First-principles data

compound, space group, functional, volume per atom [Å3/atom], measured
Ce2La2H9, "I4/mmm, #139", DFT (r2SCAN), 13.4, -
PtK2I6, "P4/mnc, #128", r2SCAN+rVV10, 37.0, volume 37.90 Å³/atom (diffraction)
InCaRbCl6, "P-31c, #163", r2SCAN+rVV10, 31.5, -
Be2Ta3, "P4/mbm, #127", DFT (r2SCAN), 14.1, -
PaGaBaO5, "C2/c, #15", DFT (r2SCAN), 16.6, -
CoMgLa2Sr, "P4/mmm, #123", DFT (r2SCAN), 31.4, -
Rh2TiIn, Fm-3m, DFT (r2SCAN), 15.5, -
ZnCuPd2Ba4, "P-6m2, #187", r2SCAN+rVV10, 36.4, -